Computed values

formula, symmetry, system, method, remark, result, measured
Al₅P₄As, "Cm, monoclinic", -, r²SCAN, -, heat of formation -0.72 eV atom⁻¹, -
B1 VC, -, -, MS2, without LO-TO splitting, maximum zone-center phonon frequency (no LO-TO splitting) 548 cm-1, -
Pd, Fm-3m, -, AM05, -, incompressibility 207 GPa, "bulk modulus = 189 GPa (fcc, 293 K, adiabatic)"
Y₂Co₈GaAl, "Cmmm, orthorhombic", -, PET-OMat-S (machine-learned potential), -, incompressibility 120 GPa, -
Co2MnGe, Fm-3m, -, GGA-PBE, -, magnetic moment 1.25 μB per atom, "saturation moment per atom = 1.272 μB (polycrystal, saturation magnetisation from M-H loops at 5 K)"
WCu, "P4/nmm, tetragonal", -, GGA-PBEsol, -, atomic volume 13.9 Å3/atom, -
GaAlO₃, "Cm, monoclinic", -2% (001) biaxial strain, MACE-MPA-0 (machine-learned potential), -, atomic volume 10.0 Å3/atom, -
ScBa2BiO6, P4/mmm, +3% biaxial strain in the (001) plane, GGA-PBEsol, -, cell length a 4.337 angstrom; c 8.260 angstrom; theoretical density 6.676 g cm⁻³; mean distance to the closest neighbouring atom 2.264 angstrom; shortest bond length from O to its first coordination sphere 2.047 angstrom; maximum distance from O to its first-shell neighbors 2.168 angstrom, -
t-HfO₂, -, "+2% (001) biaxial strain, out-of-plane dimension fixed", DFT-LDA, -, calculated band gap 4.20 eV, unstrained HfO2 (amorphous): band gap = 5.7 eV (electron energy loss spectroscopy)
InAl₃, "Cmmm, orthorhombic", -, GGA-PBEsol, without LO-TO splitting, maximum zone-center phonon frequency (no LO-TO splitting) 262 cm-1, -
ScBiSe2Te, -, sheet, GGA-PBE, -, wavenumber of the lowest-lying optical phonon at the Brillouin zone centre (negative if imaginary) 41.40 cm-1, -
Ni₃Cu₃Sb₂, "Pmm2, orthorhombic", -, DFT-LDA, -, "near-Fermi-level density of states (DOS, window half-width ≈ 0.2 eV) 0.519 states/eV per atom", -